Calculated properties

## BaHN (I4mm, No. 107)
PET-OMAD-S (machine-learned potential) results
elastic tensor component C44: 5.39 GPa
Voigt-Reuss-Hill Poisson ratio ν_VRH: 0.347
longitudinal sound speed in the polycrystalline material: 3.641 km s⁻¹
isotropic aggregate V_S: 1.763 km s⁻¹
Debye temperature from elastic wave velocities: 229.3 K

## TaNi2Sn (Fm-3m)
GGA-PBEsol results
elastic tensor component C44: 87.64 GPa
Voigt-Reuss-Hill Poisson ratio ν_VRH: 0.389
longitudinal sound speed in the polycrystalline material: 4.680 km s⁻¹
isotropic aggregate V_S: 1.997 km s⁻¹
Debye temperature from elastic wave velocities: 277.0 K

## W2IrCo (I4/mmm)
MACE-MPA-0 (machine-learned potential) results
elastic tensor component C44: 184.3 GPa
Voigt-Reuss-Hill Poisson ratio ν_VRH: 0.289
longitudinal sound speed in the polycrystalline material: 5.376 km s⁻¹
isotropic aggregate V_S: 2.926 km s⁻¹
Debye temperature from elastic wave velocities: 402.5 K

## Be3Cd5S8 (R3m)
PET-MAD-S 1.6 (machine-learned potential) results
elastic tensor component C44: 18.22 GPa
Voigt-Reuss-Hill Poisson ratio ν_VRH: 0.356
longitudinal sound speed in the polycrystalline material: 4.750 km s⁻¹
isotropic aggregate V_S: 2.248 km s⁻¹
Debye temperature from elastic wave velocities: 273.0 K

## BaLaNi₂Bi₂ intermetallic (P3̄m1, No. 164)
SevenNet-l3i5 (machine-learned potential) results
elastic tensor component C44: 19.86 GPa
Voigt-Reuss-Hill Poisson ratio ν_VRH: 0.361
longitudinal sound speed in the polycrystalline material: 3.017 km s⁻¹
isotropic aggregate V_S: 1.405 km s⁻¹
Debye temperature from elastic wave velocities: 156.9 K

## HgMg2S2Te (P3m1)
PET-MAD-S 1.6 (machine-learned potential) results
elastic tensor component C44: 14.38 GPa
Voigt-Reuss-Hill Poisson ratio ν_VRH: 0.345
longitudinal sound speed in the polycrystalline material: 3.954 km s⁻¹
isotropic aggregate V_S: 1.925 km s⁻¹
Debye temperature from elastic wave velocities: 214.8 K

## Li4HF3 (Pm-3m)
GGA-PBEsol results
elastic tensor component C44: 57.70 GPa
Voigt-Reuss-Hill Poisson ratio ν_VRH: 0.188
longitudinal sound speed in the polycrystalline material: 7.562 km s⁻¹
isotropic aggregate V_S: 4.686 km s⁻¹
Debye temperature from elastic wave velocities: 767.3 K

## ScZrLiZn intermetallic (P4mm, No. 99)
MACE-MPA-0 (machine-learned potential) results
remark: doubtful: it relaxed to a cell whose proportions differ from the given one's by over 8%
elastic tensor component C44: 49.55 GPa
Voigt-Reuss-Hill Poisson ratio ν_VRH: 0.269

## ScIn2N3 (P3m1)
PET-MAD-S 1.6 (machine-learned potential) results
elastic tensor component C44: 42.32 GPa
Voigt-Reuss-Hill Poisson ratio ν_VRH: 0.332
longitudinal sound speed in the polycrystalline material: 5.953 km s⁻¹
isotropic aggregate V_S: 2.985 km s⁻¹
Debye temperature from elastic wave velocities: 401.8 K

## zirconium mercury sulfide (ZrHgS₂) (R3̄m, No. 166)
PET-OMAD-S (machine-learned potential) results
elastic tensor component C44: 4.61 GPa
Voigt-Reuss-Hill Poisson ratio ν_VRH: 0.247

## TiTa2SiC4 (P3m1)
SevenNet-0 (machine-learned potential) results
elastic tensor component C44: 34.48 GPa
Voigt-Reuss-Hill Poisson ratio ν_VRH: 0.388
longitudinal sound speed in the polycrystalline material: 5.893 km s⁻¹
isotropic aggregate V_S: 2.523 km s⁻¹
Debye temperature from elastic wave velocities: 362.4 K

## Mg2GeSiP4 (I-4)
MACE-MPA-0 (machine-learned potential) results
elastic tensor component C44: 42.40 GPa
Voigt-Reuss-Hill Poisson ratio ν_VRH: 0.336
longitudinal sound speed in the polycrystalline material: 6.668 km s⁻¹
isotropic aggregate V_S: 3.313 km s⁻¹
Debye temperature from elastic wave velocities: 396.8 K

## cesium iron fluoride (CsFeF₆) (R3̄m, No. 166)
GGA-PBEsol results
elastic tensor component C44: 2.75 GPa
highest spin magnetic moment among all atomic sites: 2.240 Bohr magnetons
Voigt-Reuss-Hill Poisson ratio ν_VRH: 0.328
longitudinal sound speed in the polycrystalline material: 2.394 km s⁻¹
isotropic aggregate V_S: 1.212 km s⁻¹
Debye temperature from elastic wave velocities: 156.5 K

## Ba3HfTi2O9 (P-3m1)
MACE-MPA-0 (machine-learned potential) results
elastic tensor component C44: 94.66 GPa
largest normal-mode wavenumber at the simulation cell's Brillouin-zone center: 744.6 cm⁻¹
Voigt-Reuss-Hill Poisson ratio ν_VRH: 0.248
longitudinal sound speed in the polycrystalline material: 6.629 km s⁻¹
isotropic aggregate V_S: 3.836 km s⁻¹
Debye temperature from elastic wave velocities: 530.1 K

## magnesium manganese phosphide (MgMn₂P₂) (P3̄m1, No. 164)
HSEsol results
remark: doubtful
elastic tensor component C44: 30.39 GPa
Voigt-Reuss-Hill Poisson ratio ν_VRH: 0.317
longitudinal sound speed in the polycrystalline material: 5.594 km s⁻¹
isotropic aggregate V_S: 2.893 km s⁻¹
Debye temperature from elastic wave velocities: 363.7 K

## cesium lutetium cadmium bromide (CsLuCdBr₆) (P312, No. 149)
MACE-MPA-0 (machine-learned potential) results
elastic tensor component C44: 4.58 GPa
Voigt-Reuss-Hill Poisson ratio ν_VRH: 0.302
longitudinal sound speed in the polycrystalline material: 2.159 km s⁻¹
isotropic aggregate V_S: 1.150 km s⁻¹
Debye temperature from elastic wave velocities: 109.7 K

## Cl₆Cs₂S (Fm3̄m, No. 225)
GGA-PBEsol results
elastic tensor component C44: 7.69 GPa
Voigt-Reuss-Hill Poisson ratio ν_VRH: 0.266
longitudinal sound speed in the polycrystalline material: 2.527 km s⁻¹
isotropic aggregate V_S: 1.428 km s⁻¹
Debye temperature from elastic wave velocities: 153.7 K

## sodium barium phosphide (NaBaP) (P6̄2m, No. 189)
PET-OMAD-S (machine-learned potential) results
elastic tensor component C44: 25.14 GPa
Voigt-Reuss-Hill Poisson ratio ν_VRH: 0.274
longitudinal sound speed in the polycrystalline material: 3.949 km s⁻¹
isotropic aggregate V_S: 2.205 km s⁻¹
Debye temperature from elastic wave velocities: 241.6 K

## calcite-type CMgO₃, at 15 GPa
PET-OMAD-S (machine-learned potential) results
elastic tensor component C44: 80.49 GPa
Voigt-Reuss-Hill Poisson ratio ν_VRH: 0.287
longitudinal sound speed in the polycrystalline material: 9.428 km s⁻¹
isotropic aggregate V_S: 5.156 km s⁻¹
Debye temperature from elastic wave velocities: 843.7 K
experimental value: CMgO3 (R-3c) at ambient pressure: C44 54.8 GPa (ultrasonic), Poisson's ratio 0.25, Debye temperature 746.8 K (single crystal, 298 K, from elastic constants, Hill average from single-crystal elastic constants, ultrasonic pulse); CMgO3 (calcite type, R-3c) at ambient pressure: transverse speed of sound 4.751 km/s (298 K, Hill average from measured single-crystal stiffnesses, ultrasonic pulse); CMgO3 (magnesite, R-3c) at ambient pressure: longitudinal speed of sound 8.2 km/s

## Y4Ru3Pd (P4/mmm)
PET-OMat-S (machine-learned potential) results
elastic tensor component C44: 32.47 GPa
Voigt-Reuss-Hill Poisson ratio ν_VRH: 0.333
longitudinal sound speed in the polycrystalline material: 4.461 km s⁻¹
isotropic aggregate V_S: 2.232 km s⁻¹
Debye temperature from elastic wave velocities: 274.0 K

## Ta₅Mo intermetallic (P4/mmm, No. 123)
PET-MAD-S 1.6 (machine-learned potential) results
elastic tensor component C44: 65.46 GPa
Voigt-Reuss-Hill Poisson ratio ν_VRH: 0.329
longitudinal sound speed in the polycrystalline material: 3.826 km s⁻¹
isotropic aggregate V_S: 1.931 km s⁻¹
Debye temperature from elastic wave velocities: 247.3 K

## Mn₃Pb intermetallic (P6₃/mmc, No. 194)
SevenNet-0 (machine-learned potential) results
elastic tensor component C44: 28.65 GPa
Voigt-Reuss-Hill Poisson ratio ν_VRH: 0.261
longitudinal sound speed in the polycrystalline material: 3.553 km s⁻¹
isotropic aggregate V_S: 2.021 km s⁻¹
Debye temperature from elastic wave velocities: 260.8 K

## titanium tin carbide (TiSn₃C₄) (P3m1, No. 156)
PET-OMAD-S (machine-learned potential) results
elastic tensor component C44: 48.63 GPa
Voigt-Reuss-Hill Poisson ratio ν_VRH: 0.293
longitudinal sound speed in the polycrystalline material: 6.039 km s⁻¹
isotropic aggregate V_S: 3.268 km s⁻¹
Debye temperature from elastic wave velocities: 438.7 K

## SrAl3Si (I4mm)
PET-MAD-S 1.6 (machine-learned potential) results
elastic tensor component C44: 41.51 GPa
Voigt-Reuss-Hill Poisson ratio ν_VRH: 0.287
longitudinal sound speed in the polycrystalline material: 5.767 km s⁻¹
isotropic aggregate V_S: 3.154 km s⁻¹
Debye temperature from elastic wave velocities: 379.7 K